{"compound": "BaSrO2", "space_group": "P4/mmm", "method": "GW (G0W0@PBE)", "calculated band-gap energy [eV]": 3.54}
{"compound": "CeTe", "space_group": "Fm-3m", "method": "RPBE", "density of electronic states g(E) within roughly 0.2 eV on either side of the Fermi level [states/eV per atom]": 3.934, "electron spin polarization in an energy window around E_F [%]": 77.16, "maximum spin magnetic moment on a single atom [Bohr magnetons]": 0.790, "expt.": "ordered moment 0.3 μB (for Ce, at a low temperature)"}
{"compound": "HfTiS2Se2", "space_group": "P2/m", "system": "sheet, 1 layer", "method": "PBE+D3(BJ)", "density of electronic states g(E) within roughly 0.2 eV on either side of the Fermi level [states/eV per atom]": 0.116}
{"compound": "Hf₃S₅Te", "system": "two-dimensional structure", "method": "DFT (PBE)", "EA [eV]": 4.92}
{"compound": "Mg2PBr", "space_group": "R3m", "system": "(11-20) surface, 16.9 Å film", "method": "PET-MAD-S 1.6 (machine-learned potential)", "surface energy γ [J/m^2]": 0.44}
{"compound": "MgPb", "space_group": "Pmma", "system": "(100) surface, 8.0 Å film", "method": "DFT (PBEsol)", "mean nearest-neighbor separation [angstrom]": 3.173, "geometric slab thickness excluding atomic radii [angstrom]": 5.276, "shortest interatomic distance [angstrom]": 3.169}
{"compound": "TiTa2", "space_group": "P-3m1", "system": "(0001) surface, 11.3 Å film", "method": "DFT (PBEsol)", "surface energy γ [J/m^2]": 2.90}
{"compound": "intermetallic AuPdSn₂", "system": "slab model of the (11-20) surface, ~8 Å thick, outermost Sn replaced by In", "method": "DFT (PBE)", "density of electronic states g(E) within roughly 0.2 eV on either side of the Fermi level [states/eV per atom]": 0.538}